CaCoZr2O6 (space group R-3, no. 148)
functional: HSE
calculated VBM–CBM gap: 4.34 eV

ordered In0.5Ga0.5As (space group Pmn2_1, no. 31)
functional: r2SCAN+rVV10
volume per atom: 25.2 Å3/atom

ZnAl16Sn7O32 (space group Pm, no. 6)
functional: r2SCANh
volume per atom: 14.1 Å3/atom

YTi3O6 (space group C2/m, no. 12), without spin polarization
functional: r²SCAN
crystallographic density Dx: 4.49 g/cm3
atomization energy per atom: 6.80 eV/atom
Fermi-level density of states: 0.364 per eV per atom

Cd9In14GeS32 (space group R3m)
functional: r²SCAN
shear elastic modulus: 24 GPa
Young's modulus of elasticity: 64 GPa

K8Tl3MgNbO3F12 (space group I4mm, no. 107)
functional: r²SCAN
ε∞ (r2SCAN): 2.67

BaMn3Co8Ge3As2 (space group P-4m2)
functional: r²SCAN
volume per atom: 14.6 Å3/atom

Sc2SiAs (space group I4_1/amd, no. 141)
functional: r²SCAN
bulk modulus: 94 GPa

half-Heusler LiCdP
functional: r2SCAN+rVV10
shear elastic modulus: 41 GPa
Young's modulus of elasticity: 100 GPa

(021) Zr3Ti2Si3 surface (space group Pnma, no. 62)
functional: r²SCAN
WF: 3.91 eV

BiCuBr4 (space group P-1, no. 2)
functional: r²SCAN
ΔHf: -0.66 eV/atom

Mg3P2 (space group P4_2/nmc, no. 137)
functional: r²SCAN
shear elastic modulus: 30 GPa
Young's modulus of elasticity: 77 GPa

Mg16HfSi7O32 (space group P-43m, no. 215)
functional: r2SCAN0
magnetization M: 0.00 μB per atom

Sr2BN2F (space group Pnma, no. 62)
functional: r²SCAN
volume per atom: 16.6 Å3/atom
experiment: volume = 16.40 Å³/atom (diffraction)

ternary skutterudite Ge3Ir2S3, carriers: holes
functional: HSE
minimum effective mass of holes over all directions at the HSE06 level: 0.23 mₑ
largest eigenvalue of the HSE06 hole effective mass tensor: 0.24 mₑ
assured DOS mass md* for holes from HSE06: 0.23 mₑ
hole Fermi surface complexity factor (HSE06): 0.9
assured hole Fermi surface complexity factor (HSE06): 0.9
min[E_VB1(k) − E_VB2(k)] for the top two valence bands near the VBM (HSE06): 0.98 eV

SnTa2O6 (space group Pnma)
functional: HSE
calculated direct gap Eg^dir: 3.14 eV
calculated band gap including spin-orbit coupling: 2.90 eV
crystallographic density Dx: 7.62 g/cm3
energy above the convex hull of competing phases: 39 meV atom⁻¹